M06-SX gives Ta2MnIn in P4/mmm a computed band gap of 0.0 eV.

DFT-PBEsol predicts that ZrCo6P4 in P-6m2 has a volume per atom of 11 Å³/atom.

DFT-r2SCAN predicts that SrNbNO2 in P4/mmm has a cell parameter a of 4.032 angstrom, a lattice constant c of 4.068 angstrom, a crystal density of 5.687 g/cm^3 and an average distance from each atom to its closest neighbor of 2.187 angstrom.

AM05 predicts that InAl₂N₂As in P3m1 (in the unit cell of InAl₂N₂P) has a computed band gap of 0.0 eV.

DFT-r2SCAN gives Cr3NiN in P-4m2 an elastic-constant Debye temperature T_D of 518.3 K.

DFT-HSE06 gives AuRh₇ in Fm3̄m ([110] axis strained uniaxially by -2.4%) a density of states within about 0.2 eV of the Fermi energy of 1.058 states/eV per atom, an E_strain of 8.928 meV/atom and a uniaxial stress (+ tensile, − compressive) of -9.081 GPa.

DFT-PBEsol gives neptunium monophosphide (NpP) in P6₃/mmc a lowest optical phonon frequency at Γ (imaginary shown as negative) of 84.39 cm^-1.

DFT-PBEsol gives an atomically thin sheet of titanium disulfide (TiS₂) (biaxially strained in plane by +3%) an E_strain of 16.03 meV/atom and a mean in-plane stress (σ_xx + σ_yy)/2 (negative in compression) of 2.508 N/m.

DFT-PBEsol predicts that LiMn₂Rh₃ in P4/mmm has a density of states within about 0.2 eV of the Fermi energy of 0.849 states/eV per atom, a spin polarization P close to the Fermi level of 68.11 % and a maximum atom-resolved spin moment of 3.057 μB.

TASK gives NaBaCdBi in F4̄3m a computed band gap of 0.9 eV.

HSEsol gives ordered PbTe₀.₅S₀.₅ in P4/mmm a computed direct gap E_g,dir of 0.386 eV.

PBEsol+DMFT predicts that V₄CrMn in P4/mmm has a computed band gap of 0.0 eV.

PET-OMat-S (machine-learned potential) gives HfPdP in P6̄2m (remark: without LO-TO splitting) a highest optical phonon frequency at Γ of 324 cm^-1.

DFT-r2SCAN gives Cu₂CoAl₄ in P4/mmm a bulk modulus B of 134 GPa.

DFT-PBEsol gives SiO2 in P6322 (-3% uniaxial strain along [1-100], other dimensions held) (remark: doubtful) a m_h* (harmonic average over directions) of 1.963 m_e.

TM predicts that O1-nickel dioxide (under +2.25% shear between [112̄0] and [11̄00]) has a computed band gap of 1.2 eV.

DFT-r2SCAN predicts that Sn₁₃C in I4̄m2 (external pressure of 4 GPa) has a volume per atom of 30 Å³/atom.

PET-OMAD-S (machine-learned potential) gives monoclinic hafnium oxide (-2.25% equibiaxial strain in (001)) a volume per atom of 11 Å³/atom. Experimentally, unstrained HfO2 (P21/c) has a volume of 11.53 Å³/atom (diffraction).

DFT-PBEsol predicts that BaPbHgO₂Cl₂ in Cm (in the unit cell of BaPbHgO₂Br₂) has a m_h* (harmonic average over directions) of 2.317 m_e, a G_H of 9.80 GPa, a Hill-averaged Young's modulus of 25.04 GPa, a Voigt-Reuss-Hill Poisson ratio ν_VRH of 0.278 and a polycrystalline longitudinal elastic wave velocity v_l of 2.241 km s⁻¹.

r2SCAN+D3(BJ) predicts that CdSnO2 in Imma has a volume per atom of 17 Å³/atom.

DFT-r2SCAN gives ZrAu₅Ag₂ in I4/mmm a ΔH_f of -0.3 eV/atom.

EAM (force field) predicts that Ti₂CuAl in P2₁/m ([100] axis strained uniaxially by -1.2%) (remark: doubtful: it relaxed to a cell whose proportions differ from the given one's by over 8%) has a volume per atom of 16 Å³/atom.

PET-OMat-S (machine-learned potential) predicts that Al₃Ga₃N₃P₂As in P1 has a volume per atom of 16 Å³/atom.

revPBE0 gives MgPb₃S₃Se in R3m (+3% equibiaxial strain in (0001)) a computed band gap of 1.7 eV.